Simulation summary

formula	symmetry	case	method	remark	result	lab value
UPTe	P4/nmm	-	N12	-	softest optical mode frequency at q = 0 (negative if unstable) 37.89 cm^-1	-
pyrite-type iridium disulfide	-	-	PBEsol	-	average volume per atom 15.2 Å³/atom	IrS2 (Pnma): volume = 16.54 Å³/atom (diffraction)
MnPtNi2	P4/mmm	-	PBEsol	-	C12 181.6 GPa; C13 165.8 GPa; C33 301.8 GPa; C44 140.9 GPa; max. atomic spin moment m_s 3.264 Bohr magnetons; MCA energy (positive for easy-axis anisotropy) 0.604 meV atom⁻¹	-
Li2ThBi2	P-3m1	under 3 GPa	r2SCAN+rVV10	-	average electron effective mass 0.36 mₑ	-
C12H12O4	C2/m	-	DD-r2SCANH	-	calculated minimum direct energy gap 8.150 eV	-
TaNb4Ru5	P2/m	-	LDA	-	electronic DOS in a window of about ±0.2 eV centered on the Fermi energy 0.687 states/eV per atom	-
W2Fe3As	P6_3/mmc	keeping the W2Fe3P lattice	LDA	-	electronic DOS in a window of about ±0.4 eV centered on the Fermi energy 1.312 states/eV per atom; spin polarisation of the electronic states near the Fermi level -14.67 %; max. atomic spin moment m_s 0.389 Bohr magnetons	-
sulvanite-type Cu3NbTe4	-	-	r²SCAN	-	reflectivity R(λ = 589 nm) 46.32 %; n(589 nm) 3.307; absorption index k at 589 nm 2.468; n(193 nm) 1.465; absorption index k at 193 nm 1.609	-
Rb2SBr4	I4/mmm	-	r²SCAN	-	heat of formation -1.23 eV per atom	-
MgTaRh2	P4/mmm	-	vdW-DF	-	electronic DOS in a window of about ±0.2 eV centered on the Fermi energy 0.890 states/eV per atom; mean carrier speed at the Fermi energy 3.222 10⁵ m/s	-
Hf2Ti2Si3	C2/m	-	r²SCAN	-	heat of formation -0.58 eV per atom	-
TaCo4Al3	I4/mmm	-	r2SCAN+rVV10	-	electronic DOS in a window of about ±0.2 eV centered on the Fermi energy 0.269 states/eV per atom; spin polarisation of the electronic states near the Fermi level 47.38 %; max. atomic spin moment m_s 0.746 Bohr magnetons	-
Ba2Ag4CuGe3	P-4m2	under biaxial strain of +1.5% in the (001) plane	SCAN	-	average volume per atom 22.5 Å³/atom	-
A15 Ta3Sn	-	-	CHGNet 0.3.0 (machine-learned potential)	-	average volume per atom 18.9 Å³/atom	volume = 18.36 Å³/atom (diffraction)
Pt4NiCu3	P4/mmm	ε_[100] = +3%, uniaxial	MVS	-	electronic DOS in a window of about ±0.2 eV centered on the Fermi energy 0.631 states/eV per atom; spin polarisation of the electronic states near the Fermi level -41.32 %; max. atomic spin moment m_s 0.991 Bohr magnetons	-
Au2AlInO4	R-3m	-	PBEsol	without LO-TO splitting	highest optical phonon frequency at Γ 692 cm^-1	-
HfZr3Co2	Fd-3m	-	PBE	-	magnetization M 0.00 Bohr magnetons per atom	-
anatase-type tin dioxide	I4_1/amd	-	revPBE0	doubtful: it includes the strain energy of another functional's geometry	ΔE relative to Pbcn 36.54 meV atom⁻¹	-
AuPd3	Cmmm	under 3 GPa	MS2	-	electronic DOS in a window of about ±0.2 eV centered on the Fermi energy 1.423 states/eV per atom; mean carrier speed at the Fermi energy 2.823 10⁵ m/s	-
RbLiPtF6	P312	-	SevenNet-0 (machine-learned potential)	-	bulk modulus 26 GPa	-
Ga5Te6	C2/m	-	r²SCAN	-	bulk modulus 48 GPa	-
In2SnAs	P6_3/mmc	-	HSE06	-	C33 92.45 GPa; C44 27.57 GPa; Poisson's ratio (Voigt–Reuss–Hill average) 0.288; longitudinal acoustic velocity (polycrystalline average) 3.532 km/s; aggregate shear-wave velocity V_S 1.927 km/s; Debye temperature from elastic constants 216.5 K	-
BaRuF6	R-3m	-	r²SCAN	doubtful	directionally averaged hole effective mass (harmonic mean) 7.284 mₑ	-
Zn3Sn3Se2Te4	C2/m	-	r²SCAN	doubtful: it includes the strain energy of another functional's geometry	heat of formation -0.28 eV per atom	-